First-principles data

[HSE06] Ni2As (Fm-3m) (remark: without LO-TO splitting): ω_max(Γ) = 263 cm^-1
[BEEF-vdW] Au10ZnAg (C2/m): density of electronic states g(E) within roughly 0.4 eV on either side of the Fermi level = 0.294 states/eV per atom, enthalpy of mixing ΔH_mix from the Cmmm end members Au5Ag and Au5Zn = -0.201 meV/atom
[PET-MAD-S 1.6 (machine-learned potential)] monoclinic WNb3Ta2 (Cm): polycrystalline shear modulus in the Voigt-Reuss-Hill approximation = 33.08 GPa, isotropic Young's modulus in the Voigt–Reuss–Hill (VRH) scheme = 91.33 GPa, maximum phonon frequency at Γ (simulation cell) = 191.8 cm^-1, enthalpy of mixing ΔH_mix from the C2/m end members Ta5W and Nb5W = 2.938 meV/atom, Poisson's ratio (Voigt–Reuss–Hill average) = 0.381, polycrystalline longitudinal sound velocity = 3.658 km s⁻¹
[r²SCAN] rhombohedral Ga3AlMg2O8 (R-3m): wavenumber of the lowest-lying optical phonon at the Brillouin zone centre (negative if imaginary) = 139.1 cm^-1, average electronic part of the relative permittivity = 3.300, n_avg (long-wavelength limit, mean over directions) = 1.817, double refraction (ne − no) = -0.027
[GGA-PBEsol] cubic PdSi (P213): V/N = 14.0 A^3/atom [measured: PdSi (Pnma): volume = 14.65 Å³/atom (diffraction)]
[r²SCAN] trigonal ReVS3Se (P3m1), lattice parameters set to WReS3Se values: spin polarization near the Fermi level = -5.32 %, highest spin magnetic moment among all atomic sites = 0.822 μB
[GGA-PBEsol] rhombohedral IrNd6O12 (R-3) (remark: doubtful): V/N = 14.0 A^3/atom
[BEEF-vdW] hexagonal Ni2W (P6/mmm): density of electronic states g(E) within roughly 0.2 eV on either side of the Fermi level = 0.843 states/eV per atom, mean carrier speed at the Fermi energy = 3.980 10⁵ m/s
[vdW-DF-C09] tetragonal GePtO4 (I41md) (remark: doubtful: it includes the strain energy of another functional's geometry): formation energy from the elements = -1.30 eV atom⁻¹
[r²SCAN] SnGe2Si5 (P-42m), -1% uniaxial strain along [001]: length of lattice vector a = 5.653 Å, unit cell dimension c = 5.574 Å, density ρ = 3.770 g/cm^3, average nearest-neighbor distance ⟨dNN⟩ = 2.409 Å, shortest bond length from Sn to its first coordination sphere = 2.532 Å, maximum first-shell Sn–neighbour separation r_max = 2.532 Å
[MACE-MPA-0 (machine-learned potential)] tetragonal Co3Ni2Ag (P4/mmm): formation energy from the elements = 0.20 eV atom⁻¹
[LDA] triclinic PbB2ZrSO5 (P1): computed band gap = 3.11 eV
[r2SCAN+rVV10] NbWS2Te2 (P3m1): length of lattice vector a = 3.430 Å, unit cell dimension c = 13.30 Å, density ρ = 7.303 g/cm^3, average nearest-neighbor distance ⟨dNN⟩ = 2.552 Å
[HSE06] monoclinic BiBa (C2/m) (remark: doubtful: it includes the strain energy of another functional's geometry): formation energy from the elements = -0.98 eV atom⁻¹
[BLYP] tetragonal PtCoY2B (P4/mmm), biaxially strained by +3% in the (110) plane: density of electronic states g(E) within roughly 0.2 eV on either side of the Fermi level = 0.728 states/eV per atom, strain energy per atom = 20.09 meV/atom, mean biaxial stress (tension positive) = 5.387 GPa
[r²SCAN] rhombohedral BAl3Sb4 (R3m), at a pressure of 0.5 GPa: wavenumber of the lowest-lying optical phonon at the Brillouin zone centre (negative if imaginary) = 43.84 cm^-1
[DD-r2SCANH+SOC] orthorhombic Zn4BeSeTe4 (Imm2): computed lowest direct bandgap = 2.463 eV
[r²SCAN] hexagonal Ti4C2SiSn (P-6m2): formation energy from the elements = -0.86 eV atom⁻¹
[r²SCAN] orthorhombic SnHfO4 (Pmmm): formation energy from the elements = -2.89 eV atom⁻¹
[r²SCAN] trigonal InKSe2 (P-3m1): average electron effective mass = 0.17 m₀
[GGA-PBEsol] L12 Rh3Sc: V/N = 14.6 A^3/atom [measured: volume = 14.93 Å³/atom (diffraction)]
[HSEsol] orthorhombic Ir6Hf3InMg2 (Immm): density of electronic states g(E) within roughly 0.4 eV on either side of the Fermi level = 0.195 states/eV per atom
[GGA-PBEsol] monoclinic HgZnCd2Te4 (Pm): polycrystalline longitudinal sound velocity = 3.154 km s⁻¹, polycrystalline transverse sound velocity = 1.556 km s⁻¹, Debye temperature ΘD from the average sound velocity = 162.8 K
[HSE06] trigonal Zn5Ca3S7Se (P3m1): computed band gap = 2.45 eV
[r²SCAN] trigonal Al3Ga3P5As (P3m1): average electron effective mass = 0.32 m₀
[r²SCAN] rhombohedral B5Bi2As2Sb (R3m), biaxially strained by +1% in the (0001) plane: length of lattice vector a = 3.689 Å, unit cell dimension c = 44.76 Å, density ρ = 7.022 g/cm^3, average nearest-neighbor distance ⟨dNN⟩ = 2.178 Å, shortest bond length from Sb to its first coordination sphere = 2.247 Å, maximum first-shell Sb–neighbour separation r_max = 2.265 Å
[LDA] rhombohedral Cu3Ba2 (R-3m): density of electronic states g(E) within roughly 0.2 eV on either side of the Fermi level = 0.457 states/eV per atom
[GGA-PBEsol] Zr3PtCu2Al3 (P-62m): formation energy from the elements = -0.67 eV atom⁻¹
[r²SCAN] orthorhombic SnLa2Si3Sb2 (Fmmm): density ρ = 6.211 g/cm^3, average nearest-neighbor distance ⟨dNN⟩ = 3.195 Å, length of lattice vector a = 8.999 Å, b-axis lattice constant = 9.072 Å, unit cell dimension c = 9.489 Å, mean Sn–neighbor distance (12 nearest neighbors) = 3.249 Å
[PBEsol+D3] rhombohedral TlNaS2 (R-3m): V/N = 21.2 A^3/atom
[RS-DDH] rhombohedral TaKO3 (R-3): computed lowest direct bandgap = 7.436 eV [measured: TaKO3 (Pm-3m): smallest direct gap = 4.35 eV (single crystal, spectroscopic ellipsometry)]
[SCAN+rVV10] monoclinic RhNb (P21/m): density of electronic states g(E) within roughly 0.2 eV on either side of the Fermi level = 0.659 states/eV per atom, mean carrier speed at the Fermi energy = 4.905 10⁵ m/s